Simulation summary

| Formula | Symmetry | System | Functional | Remark | Result | lab value |
|---|---|---|---|---|---|---|
| Zr₁₀Al₇ | P-31m | - | PET-OMat-S (machine-learned potential) | - | formation energy -0.4 eV per atom | - |
| TiIrO₄ | Cmmm | under uniaxial strain of -1% in the [001] direction | MACE-MPA-0 (machine-learned potential) | without LO-TO splitting | highest zone-center phonon 662 cm⁻¹ | - |
| zinc-blende CdSe | F-43m | at 4 GPa | PBEsol+D3(BJ) | - | volume 26 Å³ per atom | CdSe (P63mc) at ambient pressure: volume = 28.05 Å³/atom (diffraction) |
| RhCo₃ | R-3m | - | LAK | - | density of states within about 0.2 eV of the Fermi level 0.817 states/eV per atom; mean Fermi velocity 4.124 10⁵ m/s; spin polarisation near the Fermi level -66.43 %; largest spin moment on one atom 2.034 μB | - |
| Mo | Im-3m | - | PBE | - | density of states within about 0.2 eV of the Fermi level 0.625 states/eV per atom; mean Fermi velocity 7.845 10⁵ m/s; shear modulus (Hill average) 119.0 GPa; Young's modulus (Hill average) 310.2 GPa; elastic constant C11 465.7 GPa; elastic constant C12 161.3 GPa | shear modulus = 116 GPa (bcc), Young's modulus = 331 GPa (wire filament), C11 = 463.7 GPa (single crystal, 273 K), C12 = 176 GPa (single crystal, 293 K, ultrasonic) |
| IrPtNi₆Si₈ | Pm | (001) in-plane biaxial strain of +2.4%, no out-of-plane cell relaxation | PET-OMat-S (machine-learned potential) | - | energy relative to the unstrained cell 17.14 meV/atom; mean in-plane stress, positive in tension 8.373 GPa | - |
| Y₃TlZnP₄ | P-43m | (001) in-plane biaxial strain of +1.6%, no out-of-plane cell relaxation | PBE | - | static dielectric constant 12 | - |
| Sr₂TiNbO₆ | P4/mmm | - | PBEsol | doubtful: it includes the strain energy of another functional's geometry | formation energy -3.3 eV per atom | - |
| Na₂InScF₆ | Fm-3m | - | PET-MAD-S 1.6 (machine-learned potential) | - | lowest optical phonon at the zone centre (negative if imaginary) -131.9 cm⁻¹ | - |
| Y3Sc3InN7 | R3m | -1.5% uniaxial strain along [0001] | PET-OMat-S (machine-learned potential) | - | volume 13 Å³ per atom | - |
| O3-NaCoO2 | R-3m | at 20 GPa | revPBE | - | volume 9 Å³ per atom | - |
| HfZr3O8 | Pmm2 | -1.6% uniaxial strain along [010] | HSE06@PBE | - | calculated smallest direct gap 6.252 eV | - |
| Sr₂ZrSnO₆ | Fm-3m | - | PET-OMat-S (machine-learned potential) | - | lowest optical phonon at the zone centre (negative if imaginary) -158.1 cm⁻¹ | - |
| Al₃GaP₄ | P-43m | (111) in-plane biaxial strain of +1.6%, no out-of-plane cell relaxation | PBE | doubtful | electron effective mass 0.19 electron masses | - |
| Cd6TeS2Se3 | C2 | - | PET-OMAD-S (machine-learned potential) | - | bulk modulus 52 GPa | - |
| NbReS3Se | P3m1 | - | MACE-MPA-0 (machine-learned potential) | doubtful: it includes the strain energy of another functional's geometry | formation energy -0.6 eV per atom | - |